Calculated properties

Compound  Symmetry  Case  Functional  Cell volume per atom [Å3/atom]  expt.
MoZrTiN3  I4mm  -  PBEsol  10.4  -
NbMoSiC  P-6m2, no. 187  -  PBE  13.5  -
Ta2MoB6  R-3m  -  PET-OMAD-S (machine-learned potential)  8.9  -
CdTe  -  biaxial ε∥ = +3.6%, (001) plane  Stillinger-Weber (force field)  35.8  unstrained CdTe (F-43m): volume = 34.01 Å³/atom (diffraction)
Ta2GeSi3  P4mm, no. 99  -  r2SCAN  14.9  -
NbMoRuC  P-6m2, no. 187  -  PBEsol  13.1  -
ZrP2  P6/mmm  -  r2SCAN  16.4  ZrP2 (Pnma): volume = 16.69 Å³/atom (diffraction)
NaMgAs  P4/nmm, no. 129  -  PBEsol  22.7  volume = 23.18 Å³/atom (diffraction)
NaLiNb2O6  R3, no. 146  -  PBEsol  11.9  -
KBrO3  R3m, no. 160  -  PET-OMat-S (machine-learned potential)  18.9  volume = 16.95 Å³/atom (diffraction)
half-Heusler TiCoSb  -  -  WC  16.7  -
zinc blende BeTe  -  -  PBEsol  22.1  -
shandite-type Ni3Sn2S2  R-3m, no. 166  -  LDA  15.3  volume = 16.19 Å³/atom (diffraction)
HfZr3N4  P4/mmm, no. 123  -  WC  11.8  -
TiAl  P-6m2, no. 187  -  PET-OMat-S (machine-learned potential)  16.6  -
LiAsCl6  R-3  -  PBEsol  22.1  -